DFT results

WC gives the (110) surface of Mg2Pd3Zn [P4/mmm] (4.2 Å film) an electronic DOS in a window of about ±0.2 eV centered on the Fermi energy of 0.370 states/eV per atom.
HSE predicts that BaSe3 [Cmcm, orthorhombic] has a formation energy per atom of -1.1 eV per atom.
HLE17 gives a sheet of BiSb3Se4Te2 [Cm] (1 layer) (remark: doubtful) an electron affinity χ of 5.7 eV.
GGA-PBEsol predicts that Ga3AuLa3Ge2 [P-62m, hexagonal] (remark: without LO-TO splitting) has a highest optical phonon frequency at Γ of 195 cm^-1.
r²SCAN gives a Bi atom occupying a Ca lattice site in V2CaO5 [P2_1/m, monoclinic] (on 1 of 4 sublattice sites) a computed largest energy gap near the Fermi level of 0.923 eV and a computed ε(lowest unoccupied) − ε(highest occupied) of 0.000 eV.
LDA gives NbTa3S8 [R-3m, rhombohedral] (remark: doubtful: it includes the strain energy of another functional's geometry) a ΔH_mix relative to TaS2 (R-3m) and NbS2 (R-3m) of -1.483 meV per atom.
r²SCAN+rVV10 gives the (100) surface plane of CaSr4S5 [I4/mmm, tetragonal] (slab thickness = 8.4 Å) a valence band maximum below the vacuum level of 4.4 eV.
LDA predicts that PtLa2Se [R-3m, rhombohedral] has an electronic DOS in a window of about ±0.4 eV centered on the Fermi energy of 0.731 states/eV per atom.
GGA-PBEsol gives Al2Y6O [Fm-3m, cubic] a ν_VRH of 0.242.
r²SCAN predicts that a neutral Te-on-Mn antisite in a sheet of MnTaTe2 (cell size N_atoms = 32) (remark: doubtful) has a WF of 4.4 eV.
r²SCAN gives the (11-20) surface plane of NiCo2Mo3Si3 [P3m1, trigonal] (slab thickness = 5.7 Å) an avg. NN distance rNN of 2.298 Å, a film thickness t from the outermost nuclear positions of 4.056 Å and a smallest interatomic separation of 2.202 Å.
r²SCAN+rVV10 gives Ti3MoCo2Ge3 [Amm2] an average volume per atom of 14 A^3/atom.
r²SCAN+D3(BJ)-ATM gives Zr substituting for V in V2SiO5 [I41/amd] (1 in 8) a substitution energy E_sub of -2.3 eV.
GGA-PBEsol gives CrSmO4 [I4_1/amd, tetragonal] a magnetic moment per atom of 1.0 Bohr magnetons per atom.
HSE gives Be substituting for Cd in chalcopyrite CdSiAs2 [I-42d] (1 in 8) a computed largest energy gap near the Fermi level of 1.634 eV and a computed ε(lowest unoccupied) − ε(highest occupied) of 1.634 eV. In experiments on undoped CdSiAs2 (I-42d), the band gap is 1.6 eV.
SOGGA gives a Zn atom occupying a B lattice site in Li2BF5 [Fddd, orthorhombic] (on 1 of 4 sublattice sites) (remark: doubtful: the moment doesn't fit the electron count, so bands are partly filled on this k-mesh) a net spin magnetic moment per cell of 0.887 Bohr magnetons and a largest local spin magnetic moment μ_spin of 0.174 Bohr magnetons.